| crystal | symmetry | case | lab value | method | volume per atom [Å³ per atom] |
|---|---|---|---|---|---|
| tetragonal tin monoxide | - | +0.5% equibiaxial strain in (001) | unstrained SnO (P4/nmm): volume 18.13 Å³/atom (296 K, diffraction) | r2SCAN+rVV10 | 17.3 |
| In4NPAs2 | Pm | -1.2% uniaxial strain along [010] | - | GFN1-xTB (tight binding) | 24.2 |